1. AlSe, sheet, -2% biaxial strain in its plane: r2SCAN meta-GGA ionization energy 6.14 eV
2. PbSnSe2 [Amm2], -1% uniaxial strain along [010]: r²SCAN+rVV10 lattice constant a 4.349 Å, lattice constant b 4.228 Å, lattice constant c 11.91 Å, density 7.337 g/cm³, mean distance to the nearest neighbour 2.769 Å, shortest distance from Pb to its first shell of neighbours 2.873 Å
3. Rh3Co2 [Cmmm, orthorhombic]: DFT (PBEsol) (remark: without LO-TO splitting) highest zone-center phonon 331 cm⁻¹
4. SiO2 [Imma, orthorhombic]: HSE06 hybrid DFT calculated smallest direct gap 4.056 eV; vs lab value: SiO2 (P42/mnm): optical gap = 8.75 eV (single crystal, 290 K, optical absorption threshold)
5. VCo2Si [Fm-3m, cubic]: r2SCAN meta-GGA density of states within about 0.2 eV of the Fermi level 0.636 states/eV per atom, mean Fermi velocity 2.353 10⁵ m/s, spin polarisation near the Fermi level 99.69 %, shear modulus (Hill average) 110.3 GPa, Young's modulus (Hill average) 287.1 GPa, elastic constant C11 327.8 GPa
6. Y2Cr2C3 [C2/m], -1% biaxial strain in the (001) plane: MS-B86bl density of states within about 0.2 eV of the Fermi level 0.594 states/eV per atom, energy relative to the unstrained cell 2.182 meV/atom, mean in-plane stress, positive in tension -2.644 GPa
7. Mn2Co3Si [P63/mmc, hexagonal], on the lattice of Ti2Co3Si: rMS-RPBEl magnetic moment 1.93 μB per atom
8. BiAlBr6 [R-3, rhombohedral]: DFT (PBEsol) formation energy -1.00 eV per atom
9. C8H8OS2 [P-1, triclinic], +0.5% biaxial strain in the (001) plane: r²SCAN+D3(BJ) volume 10.3 Å³ per atom; vs lab value: unstrained C8H8OS2 (P-1): volume = 10.56 Å³/atom (123 K, diffraction)
10. MoWSb3 [Cm, monoclinic], at 4 GPa: DFT (PBEsol) density of states within about 0.2 eV of the Fermi level 0.454 states/eV per atom
11. SnTaNbTe6 [Cm, monoclinic]: rev-vdW-DF2 (remark: doubtful) density of states within about 0.2 eV of the Fermi level 0.423 states/eV per atom
12. CuNbO3 [R-3, rhombohedral]: rMS-RPBEl calculated smallest direct gap 1.199 eV; vs lab value: CuNbO3 (C2/m): smallest direct gap = 2.09 eV (powder, diffuse reflectance)
13. WNi7 [Fm-3m], +1.6% uniaxial strain along [111]: MEAM (force field) volume 11.5 Å³ per atom
14. NiSn [C2/m, monoclinic]: AM05 (remark: doubtful: it includes the strain energy of another functional's geometry) formation energy -0.32 eV per atom; vs lab value: NiSn (phase not stated): formation enthalpy = -62.7 kJ/mol, or -0.325 eV/atom (298 K)
15. In2Ga5P6Sb [R3m, rhombohedral], +1.5% biaxial strain in the (0001) plane: HSE06 hybrid DFT lattice constant a 4.075 Å, lattice constant c 68.78 Å, density 4.461 g/cm³, mean distance to the nearest neighbour 2.410 Å, shortest distance from Sb to its first shell of neighbours 2.565 Å, longest distance from Sb to its first shell of neighbours 2.810 Å
16. C6H2Br2N2O [P212121, orthorhombic], at 2 GPa: r²SCAN+rVV10 electron effective mass 3.37 electron masses
17. Ga4PAsSb2 [Amm2], at 1.5 GPa: r2SCAN meta-GGA onset of strong absorption (10 per μm) 1.865 eV, reflectance at 589 nm 38.40 %, refractive index at 589 nm 4.121, extinction coefficient at 589 nm 0.733, refractive index at 193 nm 1.144, extinction coefficient at 193 nm 2.569
18. KHCl2 [R-3m]: rev-vdW-DF2 energy relative to the P21/m structure 10.44 meV/atom
19. Ag4Pb [R-3m, rhombohedral]: DFT (PBEsol) lowest optical phonon at the zone centre (negative if imaginary) 26.94 cm⁻¹
20. Ba3La6CoCu2 [P-31m, trigonal]: HSE06 hybrid DFT volume 40.3 Å³ per atom
21. Nb3ZrBi2P2 [P3m1, trigonal]: PET-OMat-S (machine-learned potential) formation energy -0.51 eV per atom
22. TiMo4Ru [C2/m, monoclinic]: r2SCAN meta-GGA volume 15.4 Å³ per atom
23. W2Se3Te [R3m]: rVV10 formation energy -0.31 eV per atom
24. MgSc3Au2 [P4/mmm, tetragonal]: r2SCAN meta-GGA volume 20.6 Å³ per atom